ordered CdTe0.5Se0.5 [P-4m2, no. 115] | G0W0 with spin-orbit coupling | theoretical band gap Eg: 1.30 eV
ScFe [R-3m] | DFT-r2SCAN | theoretical band gap Eg: 0.00 eV
SiS2 (silicon(IV) sulfide) [P2_1/c, no. 14], non-spin-polarized | r2SCAN+rVV10 | theoretical band gap Eg: 3.36 eV
Hg2O3Zn [Cc, no. 9] | r2SCAN+rVV10 | theoretical band gap Eg: 1.26 eV
PRuS3 [C2/m, no. 12] | DFT-HSE06 | theoretical band gap Eg: 1.36 eV
spinel manganese(IV) oxide | DFT-HSE06 | theoretical band gap Eg: 3.62 eV [observed: MnO2 (P42/mnm): band gap = 0.26 eV (powder)]
AlTi2V [P4_2/mmc, no. 131] | DFT-r2SCAN | theoretical band gap Eg: 0.00 eV
Nb2O6Ru [P4_2/mnm, no. 136] | DFT-r2SCAN | theoretical band gap Eg: 0.59 eV
O6Pb2TiV [I4mm, no. 107] | DFT-HSE06 | theoretical band gap Eg: 3.14 eV
ScTiCo6 [Fm-3m] | DFT-r2SCAN | theoretical band gap Eg: 0.00 eV
B2BeC2 [Pmmn, no. 59] | DFT-r2SCAN | theoretical band gap Eg: 0.42 eV
LiAlCl4 (lithium aluminium chloride) [P2_1/c, no. 14] | PBE0 | theoretical band gap Eg: 7.82 eV
Pd2S3 [Pmmn] | rev-vdW-DF2 | theoretical band gap Eg: 0.06 eV
Cu2Mg5O12V2 [C2/m, no. 12] | DFT-HSE06 | theoretical band gap Eg: 2.41 eV
AlCu3P2 [P3m1, no. 156] | r2SCAN+rVV10 | theoretical band gap Eg: 0.00 eV
Co2IrBi [C2/m] | r2SCAN+rVV10 | theoretical band gap Eg: 0.00 eV
Ge2O3 [P2_1/c, no. 14] | r2SCAN+U | theoretical band gap Eg: 3.09 eV
Fr2RbSb [F-43m, no. 216] | r2SCAN+rVV10 | theoretical band gap Eg: 0.82 eV
ZnTe (zinc telluride) [Im-3, no. 204] | DFT-HSE06 | theoretical band gap Eg: 2.09 eV [observed: ZnTe (cubic, F-43m): band gap = 2.28 eV (300 K, direct)]
Hf3N6W [Ia-3, no. 206] | r2SCANh | theoretical band gap Eg: 1.95 eV
BeCaMnP2 [P-3m1, no. 164] | DFT-HSE06 | theoretical band gap Eg: 1.39 eV
CuMoO4 (cupric molybdate) [Pnma, no. 62] | r2SCAN+U+rVV10 | theoretical band gap Eg: 2.13 eV
NaSbSr [F-43m, no. 216] | DFT-HSE06 | theoretical band gap Eg: 2.16 eV
AsCaInO5 [P-1, no. 2] | r2SCAN+U+rVV10 | theoretical band gap Eg: 3.04 eV